Simulation summary

formula, symmetry, case, functional, V/N [A^3/atom], experiment
intermetallic AcIn, "Pm-3m, cubic", -, DFT (r2SCAN), 34.7, -
IrOF4, "I4/m, tetragonal", -, r2SCAN+D4, 12.8, -
TiMoC2 (titanium molybdenum carbide), "R-3m, rhombohedral", -, DFT (r2SCAN), 10.2, -
Li2S2 (lithium sulfide), "P42/mnm, tetragonal", -, DFT (r2SCAN), 19.4, -
NaLiMoO4 (sodium lithium molybdenum oxide), "I212121, orthorhombic", nonmagnetic calculation, DFT (r2SCAN), 13.0, -
SrNiSb, P-6m2, -, r2SCAN+rVV10, 24.9, -
Sr2CdWO6 (strontium cadmium tungsten oxide), "P21/c, monoclinic", -, r2SCAN+rVV10, 13.5, -
AlNaSeS, "Cc, monoclinic", -, DFT (r2SCAN), 24.3, -
YbRh2P2 (ytterbium rhodium phosphide), "I4/mmm, tetragonal", -, DFT (r2SCAN), 15.3, -
KCdP, P63/mmc, -, DFT (r2SCAN), 27.8, -
CsBH4, "P42/nmc, tetragonal", -, r2SCAN+rVV10, 15.8, -
Zr2SiN, "P63/mmc, hexagonal", -, DFT (PBEsol), 15.1, -
KCdSb, P63/mmc, -, DFT (r2SCAN), 34.6, -
Na2LiNb3O9 (sodium lithium niobium oxide), "P3c1, trigonal", -, DFT (r2SCAN), 11.6, -
MgRb2SiSe4, "Fddd, orthorhombic", -, r2SCAN+rVV10, 31.0, -
LaPt3Si, P4mm, -, DFT (r2SCAN), 18.7, -
intermetallic Na2Ba2Pt, "P63/mmc, hexagonal", nonmagnetic calculation, r2SCAN+rVV10, 43.3, -
Cs2AgF3, Immm, -, r2SCAN+rVV10, 22.6, -
Sn2TeI2, "R-3m, rhombohedral", -, rev-vdW-DF2, 37.5, -
ZnK2PF, "P63/mmc, hexagonal", -, r2SCAN+rVV10, 21.8, -
IrP (iridium phosphide), "Pnma, orthorhombic", -, DFT (r2SCAN), 14.4, -
CaTh2N2F4, I4/mmm, -, DFT (r2SCAN), 15.3, -
K2BrClF2, "C2/m, monoclinic", -, r2SCAN+rVV10, 27.1, -
CsSnCl3, R3c, -, r2SCAN+rVV10, 33.6, CsSnCl3 (Pm-3m): volume 33.35 Å³/atom (diffraction)
BiN2H6I3, "C2/m, monoclinic", -, HSE06+D3, 20.1, -
YTe, P-6m2, -, r2SCAN+rVV10, 29.3, YTe (Fm-3m): volume 28.57 Å³/atom (diffraction)
Ba2Pb, Pnma, -, r2SCAN+rVV10, 44.0, -
KSn2F5 (potassium tin fluoride), "P-1, triclinic", -, r2SCAN+rVV10, 18.1, -
Cu2MoS4, P-42m, -, r2SCAN+rVV10, 21.2, -
ordered Ta0.5Nb0.5C, "R-3m, rhombohedral", -, DFT (r2SCAN), 11.2, -
Tc2BeB (technetium beryllium boride), "Amm2, orthorhombic", -, DFT (r2SCAN), 10.2, -
Li2AlReO6 (lithium aluminum rhenium oxide), "R3, rhombohedral", -, DFT (r2SCAN), 9.2, -